Simulation summary

Compound & Space group & System & Method & Remark & Result & lab value \\
\hline
titania (TiO$_2$) & No. 5 & - & r2SCAN meta-GGA & - & calculated density 3.13 g/cm^3; ΔE vs. competing phases 101 meV per atom; cohesive energy per atom 6.68 eV atom⁻¹ & TiO2 (phase not stated): cohesive energy 6.45 eV per atom (heats of formation); TiO2 (rutile, P42/mnm): density 4.25 g/cm³ \\
Mg$_2$NiP$_2$ & No. 164 & - & r2SCAN+rVV10 & - & magnetic moment 0.0 μB per atom & - \\
Y$_2$In$_3$N$_5$ & No. 166 & - & r2SCAN meta-GGA & - & E$_f$ -0.7 eV atom⁻¹ & - \\
hexagonal Ba2 Cr1 O6 Ru1 & P6$_{3}$mc & - & r2SCAN meta-GGA & - & shear modulus 70 GPa; Young's modulus of elasticity 177 GPa & - \\
KAg$_2$NbSe$_4$ & No. 40 & - & HSEsol & - & V/N 29 Å^3/atom & - \\
Ni$_2$HfO$_3$(O$_2$) & No. 58 & - & HSE06 hybrid DFT & - & calculated band gap 4.3 eV & - \\
Ru3H & P63/mmc & - & r2SCAN meta-GGA & - & V/N 11 Å^3/atom & - \\
Zn$_2$WO$_4$ & No. 20 & - & r2SCAN+U & - & calculated direct gap E$_g$^dir 2.09 eV & - \\
strontium fluorosilicate (SrSiF$_6$) & No. 132 & - & r2SCAN meta-GGA & - & calculated density 3.80 g/cm^3; cohesive energy per atom 5.22 eV atom⁻¹ & - \\
ZrTi$_3$Mn$_6$Si$_2$ & No. 156 & - & r2SCAN meta-GGA & - & E$_f$ -0.4 eV atom⁻¹ & - \\
Ti$_5$VN$_8$ & No. 216 & - & r2SCAN meta-GGA & - & calculated density 4.48 g/cm^3; ΔE vs. competing phases 151 meV per atom; cohesive energy per atom 6.21 eV atom⁻¹; Fermi-level density of states 0.40 per eV per atom & - \\
orthorhombic bismuth triselenide & No. 62 & non-spin-polarized & r2SCAN+rVV10 & - & calculated direct gap E$_g$^dir 1.27 eV & Bi2Se3 (R-3m): band gap 0.3 eV (298 K) \\
MgNiFeRuO$_6$ & No. 146 & - & HSE06 hybrid DFT & - & calculated band gap 2.2 eV & - \\
S & P3221 & - & r2SCAN+D4 & - & shear modulus 10 GPa; Young's modulus of elasticity 25 GPa & S (Fddd): Young's modulus 19.5 GPa; S (orthorhombic, Fddd): shear modulus 5.3 GPa (single crystal, 298 K, isotropic average) \\
Fe$_2$MnSi & No. 225 & - & r2SCAN meta-GGA & - & highest magnetic moment on any atom 2.76 μ_B; magnetization 0.00 T; magnitude of the spin polarization at the Fermi level 0.00 %; energy gain of the FM state over the most stable alternative spin configuration -50 meV per magnetic atom & saturation moment per atom 0.4625 μB (2 K, spontaneous magnetization) \\
PrTb$_2$ScFe$_8$Si$_4$C$_4$ & No. 15 & - & r2SCAN meta-GGA & - & calculated density 6.74 g/cm^3; ΔE vs. competing phases 34 meV per atom; Fermi-level density of states 0.34 per eV per atom & - \\
TaSe$_5$ & No. 4 & non-spin-polarized & r2SCAN+rVV10 & - & V/N 27 Å^3/atom & - \\
Nb$_2$SiO$_4$ & No. 227 & - & HSE06 hybrid DFT & - & calculated band gap 0.0 eV & - \\
Cs$_4$Li$_2$Cu$_5$AlF$_{24}$ & No. 10 & - & r2SCAN+U & - & V/N 14 Å^3/atom & - \\
Cu$_3$FeRh$_4$O$_9$ & No. 187 & - & r2SCAN+U & the magnetic order is undecided & highest magnetic moment on any atom 3.71 μ_B; magnetization 0.10 T; energy gain of the FM state over the most stable alternative spin configuration -324 meV per magnetic atom & - \\
AlGe5Bi2 & Cm & - & r2SCAN+rVV10 & - & magnetic moment 0.0 μB per atom & - \\
SrCO3 & P-62c & - & r2SCAN meta-GGA & - & E$_f$ -2.4 eV atom⁻¹ & SrCO3 (strontianite, Pnma): formation enthalpy -1218.7 kJ/mol, or -2.5262 eV/atom (298 K) \\
(NH$_4$)$_2$KSiF$_7$(110) surface & No. 19 & - & r2SCAN meta-GGA & perhaps lowered by a distortion & γ$_{surf}$ 0.3 J/m^2 & - \\
C2S (Ca$_2$SiO$_4$) & No. 70 & non-spin-polarized & r2SCAN meta-GGA & - & calculated density 3.12 g/cm^3; cohesive energy per atom 6.19 eV atom⁻¹ & Ca2SiO4 (larnite (β), P21/c): density 3.28 g/cm³ (measured specific gravity) \\